Measurements on MgCO3 (R-3c) find a bulk modulus of 117 GPa (magnesite, single crystal, high-pressure single-crystal XRD). Within optB88-vdW, Reuss's bound, as under hydrostatic pressure, magnesite (magnesium carbonate) is found to have a bulk modulus of 108 GPa.